First-principles data

| compound | space group | system | functional | remark | largest local spin magnetic moment μ_spin [Bohr magnetons] | experiment |
|---|---|---|---|---|---|---|
| Sr3LaTa2Fe2O12 | P1, triclinic | - | HSE12s | - | 4.303 | - |
| Ruddlesden-Popper Ba2ZrO4 | I4/mmm, tetragonal | C dopant on an O site (next to 2 Zr), substituted fraction x = 1/20 | r2SCAN | doubtful: two programs disagree under PBEsol | 1.163 | - |
| Rb2Mn3Se4 | Ibam, orthorhombic | - | LDA | not the ground state | 4.728 | - |
| monoclinic NiWO4 | - | - | r2SCAN+rVV10 | not the ground state | 1.689 | ordered moment = 2.25 μB (for Ni, by neutron diffraction, on a single crystal) |
| BaLaFeO4 | I4mm | (100) surface, 5.6 Å film | HSE06 | - | 4.085 | - |
| Mg4VO5 | I4/m, tetragonal | (001)-oriented surface, 8.5 Å thin film | N12-SX | not the ground state | 2.621 | - |
| NiBi2F8 | - | 2D sheet | BEEF-vdW | - | 1.698 | - |
| RbMg4Sb3 | R-3m, rhombohedral | neutral vacant Sb site (8-fold site), periodic cell with 32 atoms | optB88-vdW | - | 0.020 | - |
| stannite-type CuMn2InSe4 | - | - | LDA | - | 4.498 | - |
| perovskite KNiF3 | Pm-3m, cubic | - | LDA | - | 1.476 | ordered moment = 1.9 μB (perovskite, for Ni, neutron diffraction) |
| In2PAs | Pmm2, orthorhombic | neutral vacant In site (site 3 of 5), periodic cell with 32 atoms | PBEsol | doubtful | 0.060 | - |
| BaMnS2O8 | P321, trigonal | - | BEEF-vdW | - | 4.567 | - |
| FeBiSbF8 | Cm, monoclinic | - | BEEF-vdW | - | 3.671 | - |
| Fe | Fm-3m, cubic | (111)-oriented surface, 5.9 Å thin film | rMS-RPBEl | doubtful | 2.834 | - |
| TiVCl6 | C2/m, monoclinic | - | rVV10 | - | 2.086 | - |
| KInW2O8 | P-3m1, trigonal | neutral H interstitial, periodic cell with 36 atoms | HSE06 | doubtful: two programs disagree under PBEsol | 0.384 | - |